First-principles data

r2SCAN predicts that As3 Ca4 La2 O2 (I4/mmm, No. 139) has an a of 4.561 Å, a cell length c of 24.45 Å, a crystal density of 4.538 g/cm^3, a mean nearest-neighbor separation of 2.553 Å and a minimum distance between any two atoms of 2.325 Å.
r2SCAN gives MgSc3Ni8 (Cm) an a of 8.348 Å, a length of lattice vector b of 4.819 Å and a cell length c of 8.360 Å.
r2SCAN predicts that Cu1 F1 S1 Sr1 (P4/nmm, No. 129) has an a of 3.935 Å and a cell length c of 8.662 Å. As measured, it has a = 3.956, c = 8.659 Å (diffraction).
r2SCAN gives a substitutional Mn impurity at the Fe site (MnFe) in Fe4 Pd5 (I4/mmm, No. 139) (1/12 substitution) an a of 8.009 Å, a cell length c of 3.923 Å, a ⟨d⟩ from the doped site to its 12 NNs of 2.717 Å and a per-atom volume change ΔV/V0 of 0.623 %.
r2SCAN gives a substitutional C impurity at the N site (CN) (site 2 of 4) in As1 Ga5 N4 (R3m, No. 160) (1/16 substitution) an a of 3.308 Å, a cell length c of 42.00 Å, a ⟨d⟩ from the doped site to its 4 NNs of 1.959 Å and a per-atom volume change ΔV/V0 of 0.044 %.
HSE06 predicts that a substitutional Bi impurity at the As site (BiAs) in As2 Cs2 Ni1 (C2/c, No. 15) (1/12 substitution) has an a of 7.320 Å, a length of lattice vector b of 14.70 Å, a cell length c of 6.225 Å, a ⟨d⟩ from the doped site to its 3 NNs of 2.642 Å and a per-atom volume change ΔV/V0 of 2.147 %.
r2SCAN gives Au8 Ba1 Cu4 (C2/m, No. 12) an a of 10.65 Å, a length of lattice vector b of 9.206 Å and a cell length c of 5.348 Å.
r2SCAN gives a substitutional Sb impurity at the Te site (SbTe) (site 2 of 4) in Hg8 Se1 Te7 (P-42m, No. 111) (1/14 substitution) an a of 6.490 Å, a cell length c of 13.14 Å, a ⟨d⟩ from the doped site to its 4 NNs of 2.729 Å and a per-atom volume change ΔV/V0 of -0.413 %.
rVV10 gives F2 H2 Sn1 (P21, No. 4) an a of 5.241 Å, a length of lattice vector b of 5.230 Å, a cell length c of 5.693 Å, a crystal density of 3.536 g/cm^3, a mean nearest-neighbor separation of 1.573 Å and a ∠(a, c) of the conventional cell of 107.2 °.
r2SCAN gives Au3 Na1 Te4 Ti1 (P-43m, No. 215) an a of 6.485 Å.
r2SCAN+D3(BJ) gives a substitutional Nb impurity at the Ru site (NbRu) in RuSe2 (ruthenium diselenide) (C2/m, No. 12) (1/12 substitution) an a of 12.62 Å, a length of lattice vector b of 3.572 Å, a cell length c of 5.800 Å, a ⟨d⟩ from the doped site to its 8 NNs of 2.668 Å and a per-atom volume change ΔV/V0 of -0.284 %.
r2SCAN gives In2AsSb (Pmc21) an a of 4.466 Å, a length of lattice vector b of 7.737 Å, a cell length c of 7.351 Å, a crystal density of 5.574 g/cm^3, a mean nearest-neighbor separation of 2.697 Å and a mean interatomic distance between arsenic and its 4 nearest neighbouring atoms of 2.667 Å.
r2SCAN gives a substitutional Ni impurity at the Pt site (NiPt) in F5 Pd1 Pt1 (C2/c, No. 15) (1/4 substitution) an a of 8.281 Å, a length of lattice vector b of 11.10 Å, a cell length c of 5.268 Å, a ⟨d⟩ from the doped site to its 4 NNs of 1.949 Å and a per-atom volume change ΔV/V0 of -3.122 %.
r2SCAN predicts that Mg1 O2 Zn1 (P3m1, No. 156) has an a of 3.261 Å and a cell length c of 15.41 Å.
r2SCAN gives YAlGe (I4/mmm) an a of 4.117 Å and a cell length c of 14.37 Å.
r2SCAN gives P substituting for O (next to 4 Ta) in Mg3Ta6O11 (P-3m1) (1 in 22) an a of 6.125 Å, a cell length c of 7.522 Å, a ⟨d⟩ from the doped site to its 4 NNs of 2.316 Å and a per-atom volume change ΔV/V0 of 2.738 %.
r2SCAN gives a substitutional Si impurity at the Al site (SiAl) (site 2 of 2) in Al4 Mg1 O7 (C2/c, No. 15) (1/16 substitution) an a of 12.40 Å, a length of lattice vector b of 8.712 Å, a cell length c of 5.254 Å, a ⟨d⟩ from the doped site to its 4 NNs of 1.653 Å and a per-atom volume change ΔV/V0 of 0.670 %.
r2SCAN gives V substituting for Cr in Ti2CrIr2CoGa2 (P-4m2) (1 in 4) an a of 4.281 Å, a cell length c of 6.096 Å, a ⟨d⟩ from the doped site to its 8 NNs of 2.655 Å and a per-atom volume change ΔV/V0 of 0.516 %.
r2SCAN predicts that Pt substituting for Cu in YCu2Zn3 (P6/mmm) (1 in 12) has an a of 5.125 Å, a cell length c of 4.160 Å, a ⟨d⟩ from the doped site to its 6 NNs of 2.594 Å and a per-atom volume change ΔV/V0 of 0.902 %.
r2SCAN gives In2Ga5PAs6 (R3m) an a of 4.071 Å and a cell length c of 70.15 Å.
r2SCAN predicts that a substitutional Al impurity at the Zn site (AlZn) in La1 Pt2 Si1 Zn1 (P4/nmm, No. 129) (doped with 25% aluminum) has an a of 4.258 Å, a cell length c of 10.38 Å, a ⟨d⟩ from the doped site to its 4 NNs of 2.573 Å and a per-atom volume change ΔV/V0 of 0.035 %.
r2SCAN predicts that Mg substituting for Al (site 1 of 2) in In2Al3N5 (C2) (1 in 9) has an a of 10.34 Å, a length of lattice vector b of 4.644 Å, a cell length c of 7.308 Å, a ⟨d⟩ from the doped site to its 4 NNs of 2.068 Å and a per-atom volume change ΔV/V0 of 1.650 %.
HSE06 predicts that a substitutional W impurity at the Ta site (WTa) in Ge2 O8 Sc1 Ta1 (I-4, No. 82) (1/4 substitution) has an a of 4.791 Å, a cell length c of 10.34 Å, a ⟨d⟩ from the doped site to its 8 NNs of 2.091 Å and a per-atom volume change ΔV/V0 of -0.478 %.
r2SCAN gives Al1 Cu1 S1 Te1 (Cc, No. 9) an a of 8.001 Å, a length of lattice vector b of 8.001 Å and a cell length c of 6.829 Å.